Calculated properties

cubic indium sesquioxide, r2SCAN-optimized structure
functional: r2SCAN with independent particles and r2SCAN's gap
remark: at long wavelengths
optical index n: 2.08
Δn: 0.000
measured: refractive index = 2.08 (cubic, Tl2O3 type, at 589.3 nm)

Be3Al2Si6O18 in P6/mcc, on the r2SCAN structure
functional: HSE06
remark: on the structure from r²SCAN, of the electrons alone, at long wavelengths
optical index n: 1.55
Δn: 0.00266
measured: refractive index = 1.58 (beryl, single crystal, at 589 nm), size of the birefringence = 0.003 (at 589 nm, optically negative, refractometer)

orthorhombic iodine in Cmce
functional: PBEsol
remark: of the electrons alone, at long wavelengths
optical index n: 4.10
Δn: 3.78
measured: refractive index = 3.34 (at 1800 nm)

rock-salt potassium bromide in Fm-3m
functional: r2SCANh
remark: of the electrons alone, at long wavelengths
optical index n: 1.55
Δn: 0.000
measured: refractive index = 1.54 (infrared window material)

geikielite (MgTiO3) in R-3
functional: r²SCAN
remark: of the electrons alone, at long wavelengths
optical index n: 2.09
Δn: 0.271
measured: refractive index = 2.19 (geikielite (hexagonal), mean index)

beta-gallium(II) sulfide in P63/mmc, structure from r2SCAN with the rVV10 vdW correction
functional: r2SCAN+rVV10 with independent particles and G0W0's gap, at 589 nm
optical index n: 2.54
Δn: 0.0343
measured: refractive index = 2.715 (at 633 nm)

α-gallium(III) nitride
functional: r²SCAN
remark: of the electrons alone, at long wavelengths
optical index n: 2.32
Δn: 0.0363
measured: refractive index = 2.5 (wurtzite, 298 K, near band gap energy)

corundum-type Mg4Ta2O9, r2SCAN-optimized structure
functional: r2SCAN with independent particles and HSE06's gap, at 589 nm
optical index n: 1.92
Δn: 0.0615

Bi12GeO20 in I23
functional: B3LYP
remark: of the electrons alone, at long wavelengths
optical index n: 2.26
Δn: 0.000
measured: refractive index = 2.55

NaI in Fm-3m, on the r2SCAN+rVV10 structure
functional: r2SCAN+rVV10 with independent particles and r2SCAN+rVV10's gap, at 589 nm
optical index n: 1.93
Δn: 0.000
measured: refractive index = 1.774 (powder, at 589 nm, grain immersion in white light)

monazite samarium orthophosphate
functional: RPBE
remark: of the electrons alone, at long wavelengths
optical index n: 1.85
Δn: 0.0897

phenacite (beryllium silicate)
functional: PBE
remark: of the electrons alone, at long wavelengths
optical index n: 1.70
Δn: 0.0160
measured: refractive index = 1.65 (phenakite, at 589 nm), size of the birefringence = 0.016 (phenakite, single crystal, at 589 nm)

chalcopyrite CdSnP2 in I-42d
functional: r2SCANh
remark: of the electrons alone, at long wavelengths
optical index n: 3.13
Δn: 0.0375
measured: refractive index = 3.1 (chalcopyrite, at 1600 nm)

beta-lead difluoride
functional: PBE0
remark: of the electrons alone, at long wavelengths
optical index n: 1.73
Δn: 0.000
measured: refractive index = 1.7649 (cubic, single crystal, at 600 nm)

KTiO(AsO4) in Pna21
functional: BLYP
remark: of the electrons alone, at long wavelengths
optical index n: 1.92
Δn: 0.0966
measured: size of the birefringence = 0.0863 (at 1064 nm)

kyawthuite (bismuth antimonate)
functional: PBE+D3
remark: of the electrons alone, at long wavelengths
optical index n: 2.37
Δn: 0.123